Simulation summary

Crystal & Space group & Case & measured & Functional & Remark & Result \\
\hline
TiCu2Al & P4/mmm, tetragonal & - & - & PBE & - & lowest optical phonon at the zone centre (negative if imaginary) 120.8 cm⁻¹ \\
CoPtNi & P3m1 & - & - & EAM (force field) & - & elastic constant C44 53.80 GPa; Poisson's ratio (Hill average) 0.360; longitudinal speed of sound in a polycrystal 4.317 km/s; transverse speed of sound in a polycrystal 2.019 km/s; elastic Debye temperature 293.9 K \\
TaSiGe2 & P3m1, trigonal & - & - & PBE & - & density 6.313 g/cm³; mean distance to the nearest neighbour 2.463 Å; lattice constant a 3.912 Å; lattice constant c 21.10 Å; mean distance from the Ta site to its 4 nearest neighbours 2.556 Å \\
rock-salt SnS & - & - & SnS (Pnma): formation enthalpy = -100 kJ/mol, or -0.518 eV/atom (298 K) & LDA & - & formation energy -0.5 eV per atom \\
Al2PSb & P-4m2, tetragonal & - & - & MACE-MPA-0 (machine-learned potential) & - & formation energy -0.3 eV per atom \\
W3ZrSe8 & Pmm2, orthorhombic & - & - & LDA & - & density of states within about 0.4 eV of the Fermi level 0.330 states/eV per atom \\
Mg4ReN4 & P-43m, cubic & (001) plane strained biaxially by -3% & - & MACE-MPA-0 (machine-learned potential) & - & volume 12 Å³ per atom \\
gamma-Mg2SiO4 & - & - & - & TPSS & doubtful: it includes the strain energy of another functional's geometry & energy relative to the Pnma structure 53.58 meV/atom \\
Cu3Cd3P4 & P-43m, cubic & - & - & PET-OMAD-S (machine-learned potential) & - & volume 18 Å³ per atom \\
cubic ThO2 & - & - & formation enthalpy = -1226 kJ/mol, or -4.237 eV/atom (298 K) & r2SCAN & - & formation energy -4.2 eV per atom \\
ScAlN2 & P4/mmm & - & - & LDA & - & calculated band gap 0.6 eV \\
zinc-blende GaBi & F-43m & - & - & PBE & - & lattice constant a 6.454 Å; density 6.887 g/cm³; mean distance to the nearest neighbour 2.795 Å; shortest distance from Bi to its first shell of neighbours 2.795 Å; longest distance from Bi to its first shell of neighbours 2.795 Å \\
PtNi3SnSi & P3m1, trigonal & - & - & PBE & - & density of states within about 0.4 eV of the Fermi level 0.524 states/eV per atom \\
Ga2Al2SiO8 & C2/m, monoclinic & (001) plane strained biaxially by -0.8% & - & PBE & - & electron effective mass 0.37 electron masses \\
zinc blende ZnS & F-43m, cubic & +2% biaxial (001) strain at constant perpendicular cell length & unstrained ZnS (cubic, F-43m): electronic permittivity = 5.1 (298 K); unstrained ZnS (sphalerite, F-43m): refractive index = 2.37 (at 589 nm) & LDA & - & lowest optical phonon at the zone centre (negative if imaginary) 271.9 cm⁻¹; mean electronic relative permittivity 6.153; long-wavelength refractive index (mean over directions) 2.481 \\
Li2CaGeO4 & I-42m, tetragonal & - & - & PBEsol & - & hole mass (harmonic mean over directions) 2.286 m_e \\
Ba2PCl & R-3m & -1.6% uniaxial strain along [11-20] & - & PBEsol & without LO-TO splitting & highest zone-center phonon 226 cm⁻¹ \\
Pb3HfZr2O9 & P3m1 & -1.5% biaxial strain in the (0001) plane & - & PBEsol & - & electron effective mass 0.35 electron masses \\
hcp Al & P63/mmc & started as hcp & Al (Fm-3m): bulk modulus = 72.2 GPa (isothermal) & PBEsol & - & bulk modulus 79 GPa \\
Cd2Zn & P6_3/mmc, hexagonal & at 6 gigapascals & - & r2SCAN & - & density of states within about 0.2 eV of the Fermi level 0.301 states/eV per atom \\
Al3P2As & Imm2, orthorhombic & -1.5% [001] uniaxial strain & - & GFN1-xTB (tight binding) & - & energy relative to the unstrained cell 0.923 meV/atom; uniaxial stress, positive in tension -0.898 GPa \\
B2 NiAl & Pm-3m & on the lattice of IrAl & NiAl (Pm-3m): Young's modulus = 184 GPa (single crystal, aggregate average of measured single-crystal constants); unstrained NiAl (Pm-3m): C11 = 211.5 GPa (single crystal); unstrained NiAl (Pm-3m): shear modulus = 76 GPa, C12 = 135.4 GPa (single crystal) & PBEsol & - & density of states within about 0.2 eV of the Fermi level 0.468 states/eV per atom; mean Fermi velocity 6.564 10⁵ m/s; shear modulus (Hill average) 50.28 GPa; Young's modulus (Hill average) 127.8 GPa; elastic constant C11 127.0 GPa; elastic constant C12 76.11 GPa \\
PdNiSi & P-62m & +1% biaxial strain in the (11-20) plane & - & PBE & - & lattice constant a 6.185 Å; lattice constant c 3.537 Å; density 8.305 g/cm³; mean distance to the nearest neighbour 2.373 Å; shortest distance from Si to its first shell of neighbours 2.319 Å; longest distance from Si to its first shell of neighbours 2.594 Å \\
B1 GaP & - & - & GaP (cubic, F-43m): formation enthalpy = -102 kJ/mol & RPBE+D3 & - & formation energy -0.1 eV per atom \\
In2SeS & P-6m2, hexagonal & (0001) plane strained biaxially by +1% & - & PBE+D3 & - & calculated smallest direct gap 0.344 eV \\
In2PBr & P-6m2 & - & - & rev-vdW-DF2 & - & volume 36 Å³ per atom \\
TiNi4Al & F-43m, cubic & (001) plane strained biaxially by -0.8% & - & MEAM (force field) & - & volume 12 Å³ per atom \\
CdZn2O3 & Cm, monoclinic & -1% [010] uniaxial strain & - & PBEsol & - & lattice constant a 12.40 Å; lattice constant b 3.287 Å; lattice constant c 8.008 Å; density 6.147 g/cm³; mean distance to the nearest neighbour 1.997 Å; shortest distance from Zn to its first shell of neighbours 1.930 Å \\
InGaBN3 & Cm & - & - & MACE-MPA-0 (machine-learned potential) & without LO-TO splitting & highest zone-center phonon 962 cm⁻¹ \\
YScAlN3 & P3m1, trigonal & - & - & PBE & - & shear modulus (Hill average) 109.6 GPa; Young's modulus (Hill average) 275.7 GPa; elastic constant C11 348.9 GPa; elastic constant C12 126.5 GPa; elastic constant C13 86.79 GPa \\
TiSiO4 & P321, trigonal & - & - & rigid-ion Morse (force field) & without LO-TO splitting & highest zone-center phonon 1065 cm⁻¹ \\
Al4TeSeS2 & P3m1, trigonal & +2% [11-20] uniaxial strain & - & LDA & doubtful: the gap is so narrow that the bands may be inverted & electron effective mass 0.59 electron masses \\